Computed values

formula	symmetry	system	functional	remark	result	experimental value
Lu2InGaC2O2	P3m1	-	SevenNet-0+D3(BJ) (machine-learned potential)	-	Voigt–Reuss–Hill shear modulus 47.20 GPa; Young's modulus (Voigt–Reuss–Hill average) 128.3 GPa; elastic stiffness constant C11 258.7 GPa; elastic stiffness constant C12 114.6 GPa; elastic stiffness constant C13 106.5 GPa; elastic stiffness constant C33 204.8 GPa	-
PdCu2Ag	P4/mmm, no. 123	-	EAM (force field)	-	Voigt–Reuss–Hill shear modulus 31.44 GPa; Young's modulus (Voigt–Reuss–Hill average) 87.45 GPa; elastic stiffness constant C11 166.4 GPa; elastic stiffness constant C12 109.6 GPa; elastic stiffness constant C13 127.8 GPa; elastic stiffness constant C33 139.1 GPa	-
RbPbBi	P6_3mc, no. 186	-	r²SCAN	-	Voigt–Reuss–Hill shear modulus 10.44 GPa; Young's modulus (Voigt–Reuss–Hill average) 26.46 GPa; elastic stiffness constant C11 34.17 GPa; elastic stiffness constant C12 14.43 GPa; elastic stiffness constant C13 12.22 GPa	-
GdPt3Ge	P4mm, no. 99	constrained to the ScPt3Ge lattice	PET-OMat-S (machine-learned potential)	-	Voigt–Reuss–Hill shear modulus 57.00 GPa; Young's modulus (Voigt–Reuss–Hill average) 139.2 GPa; elastic stiffness constant C11 146.5 GPa; elastic stiffness constant C12 74.37 GPa; elastic stiffness constant C13 44.12 GPa; elastic stiffness constant C33 134.8 GPa	-
NaPtTl2F6	I4/mmm	-	SevenNet-0 (machine-learned potential)	doubtful	Voigt–Reuss–Hill shear modulus 14.68 GPa; Young's modulus (Voigt–Reuss–Hill average) 38.90 GPa; Poisson's ratio (Voigt–Reuss–Hill average) 0.325; aggregate compressional wave velocity VP 2.777 km/s; transverse elastic wave velocity in the polycrystal 1.414 km/s; θD from elastic constants 184.4 K	-
ZnGaSnSb3	Imm2	-	PET-OMAD-S (machine-learned potential)	-	Voigt–Reuss–Hill shear modulus 20.56 GPa; Young's modulus (Voigt–Reuss–Hill average) 53.57 GPa; Poisson's ratio (Voigt–Reuss–Hill average) 0.303; aggregate compressional wave velocity VP 3.578 km/s; transverse elastic wave velocity in the polycrystal 1.903 km/s; θD from elastic constants 203.3 K	-
BaTa4O6	P4/mmm, no. 123	-	SevenNet-0 (machine-learned potential)	-	Voigt–Reuss–Hill shear modulus 70.25 GPa; Young's modulus (Voigt–Reuss–Hill average) 181.8 GPa; elastic stiffness constant C11 289.9 GPa; elastic stiffness constant C12 106.4 GPa; elastic stiffness constant C13 87.72 GPa; elastic stiffness constant C33 203.7 GPa	-
Y2NiZn	P2_1/m, no. 11	-	MACE-MPA-0 (machine-learned potential)	-	Voigt–Reuss–Hill shear modulus 19.40 GPa; Young's modulus (Voigt–Reuss–Hill average) 52.72 GPa; Poisson's ratio (Voigt–Reuss–Hill average) 0.359; aggregate compressional wave velocity VP 3.908 km/s; transverse elastic wave velocity in the polycrystal 1.834 km/s; θD from elastic constants 220.2 K	-
RePt2SSe5	P3m1, no. 156	-	r2SCAN+rVV10	doubtful	Voigt–Reuss–Hill shear modulus 29.80 GPa; Young's modulus (Voigt–Reuss–Hill average) 72.68 GPa; elastic stiffness constant C11 153.4 GPa; elastic stiffness constant C12 43.97 GPa; elastic stiffness constant C13 22.82 GPa; elastic stiffness constant C33 29.64 GPa	-
IrGe	P2_1/c, no. 14	-	PET-OMat-S (machine-learned potential)	-	Voigt–Reuss–Hill shear modulus 53.76 GPa; Young's modulus (Voigt–Reuss–Hill average) 143.8 GPa; Poisson's ratio (Voigt–Reuss–Hill average) 0.337; aggregate compressional wave velocity VP 3.939 km/s; transverse elastic wave velocity in the polycrystal 1.953 km/s; θD from elastic constants 261.2 K	IrGe (Pnma): Debye temperature 160 K (polycrystal, calorimetric, T^3 term of normal-state low-temperature heat capacity)
RbPH	P1, no. 1	constrained to the CsPH lattice	r²SCAN	-	Voigt–Reuss–Hill shear modulus 4.16 GPa; Young's modulus (Voigt–Reuss–Hill average) 9.98 GPa; Poisson's ratio (Voigt–Reuss–Hill average) 0.199; aggregate compressional wave velocity VP 2.360 km/s; transverse elastic wave velocity in the polycrystal 1.446 km/s	-
ZrFeGa5	P4/mmm, no. 123	-	PET-OMat-S (machine-learned potential)	-	Voigt–Reuss–Hill shear modulus 62.49 GPa; Young's modulus (Voigt–Reuss–Hill average) 155.9 GPa; elastic stiffness constant C11 193.1 GPa; elastic stiffness constant C12 47.13 GPa; elastic stiffness constant C13 62.01 GPa; elastic stiffness constant C33 200.5 GPa	-
MgZn3Se2Te2	P3m1	-	PET-OMat-S (machine-learned potential)	-	Voigt–Reuss–Hill shear modulus 15.88 GPa; Young's modulus (Voigt–Reuss–Hill average) 42.49 GPa; elastic stiffness constant C11 67.55 GPa; elastic stiffness constant C12 32.65 GPa; elastic stiffness constant C13 26.94 GPa; elastic stiffness constant C33 86.48 GPa	-
TlBiS2	R3m, no. 160	-	PET-OMat-S (machine-learned potential)	-	Voigt–Reuss–Hill shear modulus 14.32 GPa; Young's modulus (Voigt–Reuss–Hill average) 37.58 GPa; elastic stiffness constant C11 57.66 GPa; elastic stiffness constant C12 23.01 GPa; elastic stiffness constant C13 21.50 GPa; elastic stiffness constant C33 52.85 GPa	-
LiBa2O6Br	Fm-3m, no. 225	-	LDA	-	Voigt–Reuss–Hill shear modulus 62.14 GPa; Young's modulus (Voigt–Reuss–Hill average) 156.3 GPa; elastic stiffness constant C11 160.0 GPa; elastic stiffness constant C12 81.34 GPa; elastic stiffness constant C44 84.47 GPa	-
YUBi2	P4/mmm, no. 123	-	PET-OMat-S (machine-learned potential)	-	Voigt–Reuss–Hill shear modulus 23.88 GPa; Young's modulus (Voigt–Reuss–Hill average) 62.56 GPa; elastic stiffness constant C11 84.68 GPa; elastic stiffness constant C12 66.64 GPa; elastic stiffness constant C13 11.71 GPa; elastic stiffness constant C33 144.6 GPa	-
MgZn3Se3Te	R3m, no. 160	-	MACE-MPA-0 (machine-learned potential)	-	Voigt–Reuss–Hill shear modulus 20.26 GPa; Young's modulus (Voigt–Reuss–Hill average) 53.51 GPa; elastic stiffness constant C11 83.58 GPa; elastic stiffness constant C12 35.47 GPa; elastic stiffness constant C13 30.26 GPa; elastic stiffness constant C33 87.93 GPa	-
CrMn2Fe	Fm-3m, no. 225	-	MEAM (force field)	doubtful: the cell is unstable against strain in DFT	Voigt–Reuss–Hill shear modulus 68.21 GPa; Young's modulus (Voigt–Reuss–Hill average) 178.8 GPa; elastic stiffness constant C11 209.5 GPa; elastic stiffness constant C12 130.9 GPa; elastic stiffness constant C44 98.68 GPa; Poisson's ratio (Voigt–Reuss–Hill average) 0.310	-
NaBaSrO6At	F-43m, no. 216	-	PET-MAD-S 1.6 (machine-learned potential)	-	Voigt–Reuss–Hill shear modulus 53.81 GPa; Young's modulus (Voigt–Reuss–Hill average) 133.3 GPa; elastic stiffness constant C11 178.1 GPa; elastic stiffness constant C12 38.76 GPa; elastic stiffness constant C44 45.22 GPa; Poisson's ratio (Voigt–Reuss–Hill average) 0.239	-
Hf3Co4Ge4	Immm	-	PET-OMat-S (machine-learned potential)	-	Voigt–Reuss–Hill shear modulus 92.85 GPa; Young's modulus (Voigt–Reuss–Hill average) 235.3 GPa; Poisson's ratio (Voigt–Reuss–Hill average) 0.267; aggregate compressional wave velocity VP 5.195 km/s; transverse elastic wave velocity in the polycrystal 2.928 km/s; θD from elastic constants 395.0 K	-
Ti4AlN4	I4/m, no. 87	-	GFN1-xTB (tight binding)	-	Voigt–Reuss–Hill shear modulus 90.22 GPa; Young's modulus (Voigt–Reuss–Hill average) 235.5 GPa; elastic stiffness constant C11 331.8 GPa; elastic stiffness constant C12 132.3 GPa; elastic stiffness constant C13 127.3 GPa; elastic stiffness constant C33 375.4 GPa	-
PdCo3GeSi3	R3, no. 146	-	PET-OMat-S (machine-learned potential)	-	Voigt–Reuss–Hill shear modulus 72.04 GPa; Young's modulus (Voigt–Reuss–Hill average) 190.9 GPa; elastic stiffness constant C11 277.7 GPa; elastic stiffness constant C12 133.4 GPa; elastic stiffness constant C13 129.2 GPa; elastic stiffness constant C33 297.7 GPa	-
Hf4VC2N3	I4mm, no. 107	-	SevenNet-l3i5 (machine-learned potential)	-	Voigt–Reuss–Hill shear modulus 104.2 GPa; Young's modulus (Voigt–Reuss–Hill average) 271.6 GPa; elastic stiffness constant C11 465.7 GPa; elastic stiffness constant C12 208.5 GPa; elastic stiffness constant C13 153.7 GPa; elastic stiffness constant C33 243.7 GPa	-
Rb2NaCoH6	P-3m1	-	SevenNet-0 (machine-learned potential)	-	Voigt–Reuss–Hill shear modulus 6.62 GPa; Young's modulus (Voigt–Reuss–Hill average) 16.52 GPa; elastic stiffness constant C11 14.45 GPa; elastic stiffness constant C12 5.87 GPa; elastic stiffness constant C13 4.63 GPa; elastic stiffness constant C33 51.38 GPa	-